First-principles data

At the GGA-PBEsol level, a 2D sheet of SbSeO (C2) (3-layer slab) shows a computed minimum vertical band gap of 1.191 eV.

At the GGA-PBEsol level, Au at the Al position in Mn2CoAl (F-43m) (Au doping level: 25%) (remark: doubtful: the moment doesn't fit the electron count, so bands are partly filled on this k-mesh) shows a cell spin magnetic moment of 6.242 μ_B and a highest spin magnetic moment among all atomic sites of 2.736 μ_B.

At the r²SCAN level, a (100) slab of Ca3Mg2Al7 (around 14 Å in thickness, indices relative to the ordered structure's axes) (remark: doubtful: a label or description may not fit the structure that was computed) shows a work function Φ of 3.41 eV.

At the GGA-PBEsol level, S substituting for Te in Bi2O2Te (I4/mmm) (1 in 5) shows an electronic DOS in a window of about ±0.4 eV centered on the Fermi energy of 0.064 states/eV per atom.

At the HSE level, Zr2TaC2N (P3m1) shows an electronic DOS in a window of about ±0.2 eV centered on the Fermi energy of 0.238 states/eV per atom.

At the r²SCAN level, Ba3Au4 (Immm) shows a cell parameter a of 4.427 Å, a lattice parameter b of 4.736 Å, a unit-cell parameter c of 21.24 Å, a theoretical density of 8.948 g/cm³, an avg. NN distance rNN of 3.090 Å and a closest atom–atom distance of 2.792 Å.

According to GGA-PBEsol, a (001) slab of Ni2PtF8 (roughly 8 angstroms thick, using the ordered phase's crystallographic axes, outermost fluorine atoms replaced by bromine) has a magnetization M of 0.36 μB/atom.

At the vdW-DF-C09 level, AgMnO2 (C2/m) (remark: not the ground state) shows an electronic DOS in a window of about ±0.2 eV centered on the Fermi energy of 0.090 states/eV per atom, a spin polarisation in the vicinity of the Fermi level of 43.08 % and a highest spin magnetic moment among all atomic sites of 3.623 μ_B.

At the MACE-MPA-0 (machine-learned potential) level, PdNiAuIn2 (P3m1) shows an elastic modulus C44 of 31.77 GPa, a νH of 0.344, a longitudinal sound velocity vl (polycrystalline) of 3.733 km/s, a shear sound speed (polycrystalline) of 1.819 km/s and a ΘD (elastic) of 229.5 K.

According to HSE, Co at the Ca position in ilmenite-type CaSnO3 (1-in-8 replacement) has a computed largest energy gap near the Fermi level of 3.961 eV, a computed energy separation between the highest filled and lowest empty states of 3.961 eV, a cell spin magnetic moment of 3 μ_B and a highest spin magnetic moment among all atomic sites of 2.700 μ_B. In experiments on undoped CaSnO3 (R-3), the band gap is 4.4 eV (powder, optical absorption).

According to BEEF-vdW, a (100)-oriented surface of LaCuIrGe2 (I-4m2) (slab thickness = 6.3 Å) has a work function Φ of 3.82 eV.

According to GGA-PBEsol, Au at the Pt position (site 3 of 3) in Y2TaPt4Ge3 (C222) (1-in-12 replacement) has an energy of substitution of 1.32 eV.

According to r²SCAN, Ni at the Al position (14-fold site) in Ru2PtAl3 (Cmmm) (1-in-12 replacement) has a cell parameter a of 4.188 Å, a lattice parameter b of 12.58 Å, a unit-cell parameter c of 3.048 Å, a mean distance between the dopant and its 14 nearest neighbours of 2.745 Å and a ΔV_atom/V_atom of -0.708 %.

At the r2SCAN+D3(BJ) level, a sheet of VSnS2Se2 (P2/m) (2 layers) shows a work function Φ of 6.09 eV.

At the HSE level, Cd at the Na position (site 2 of 2) in Na2LiScCl6 (R3) (1-in-6 replacement) (remark: doubtful: it includes the strain energy of another functional's geometry) shows an energy of substitution of 3.31 eV.

At the r2SCAN+SOC level, a neutral native Mg interstitial in Mg2YSnN (P4/mmm) (calculated in a cell of 30 atoms) shows an electronic DOS in a window of about ±0.4 eV centered on the Fermi energy of 0.214 states/eV per atom.

According to r²SCAN, a neutral native Mg interstitial in MgNiSi (P4/nmm) (calculated in a cell of 48 atoms) (remark: doubtful: a label or description may not fit the structure that was computed) has a maximum change in position of a host atom of 2.959 Å.

At the rVV10 level, Ni at the S position (site 3 of 3) in HfS3 (P21/m) (Ni doping level: 16.7%) shows a mean distance between the dopant and its 4 nearest neighbours of 2.497 Å and a ΔV_atom/V_atom of -4.187 %.

According to r²SCAN, a neutral Mg monovacancy in MgLaSn (P63/mmc) (calculated in a cell of 36 atoms) has an avg. 1NN radial relaxation around the defect (+ outward, − inward) of 0.012 Å and a maximum change in position of a host atom of 0.139 Å.

According to r²SCAN, a (11-20)-oriented surface of Ca3N2 (P-3m1) (slab thickness = 9.6 Å) (remark: doubtful: the cells may differ in a second way, such as a distortion that only some of them made, so their differences needn't come from the stated change) has an E_surf of 1.06 J/m2.

At the HSE level, ordered Sn0.5Si0.5O2 (P63mc) shows a computed electronic band gap of 5.02 eV.

According to GGA-PBEsol, a (110)-oriented surface of ordered Hf0.5Ti0.5Si2 (F222) (slab thickness = 8.4 Å) has an electronic DOS in a window of about ±0.2 eV centered on the Fermi energy of 0.611 states/eV per atom.

According to MACE-MPA-0 (machine-learned potential), a neutral Ba monovacancy in Ba2CaMg3 (P4/mmm) (24-site supercell, all Δμ = 0 relative to the elemental phases) has a defect formation enthalpy ΔHf of 1.35 eV.

At the HSE12 level, the (100) surface of Mg2LaZn2 (I4/mmm) (6.5 Å film) (remark: doubtful: it includes the strain energy of another functional's geometry) shows an E_surf of 0.97 J/m2.

At the GGA-PBEsol level, a (010)-oriented surface of Li2TaO3 (C2/m) (slab thickness = 8.8 Å) shows an E_vac − E_CBM of 2.86 eV.

According to r²SCAN, a neutral interstitial B atom in Pt3CuAl6 (P3m1) (40-site supercell, all Δμ = 0 relative to the elemental phases) has a defect formation enthalpy ΔHf of 2.56 eV.

According to GGA-PBEsol, a (0001)-oriented surface of Au6GeBi2 (P-3m1) (slab thickness = 17.4 Å) has an electronic DOS in a window of about ±0.2 eV centered on the Fermi energy of 0.366 states/eV per atom.

According to r²SCAN, Ti23PbAu8 (I-4m2) has an electronic DOS in a window of about ±0.4 eV centered on the Fermi energy of 1.008 states/eV per atom.

At the HSE12s level, a (110)-oriented surface of Fe3Co2Pt4Ni (Pmm2) (slab thickness = 6.4 Å) (remark: doubtful: it includes the strain energy of another functional's geometry) shows an E_surf of 1.59 J/m2.

According to SOGGA, a (10-10)-oriented surface of Zr2Ge (P-62m) (slab thickness = 6.4 Å) (remark: doubtful: it includes the strain energy of another functional's geometry) has an E_surf of 2.20 J/m2.

At the MGGAC level, In2AlGa3Se6 (Cm) shows a computed electronic band gap of 2.22 eV.

At the r²SCAN level, a (110)-oriented surface of W3RuIr2 (P4/mmm) (slab thickness = 7.8 Å) shows an electronic DOS in a window of about ±0.2 eV centered on the Fermi energy of 0.967 states/eV per atom.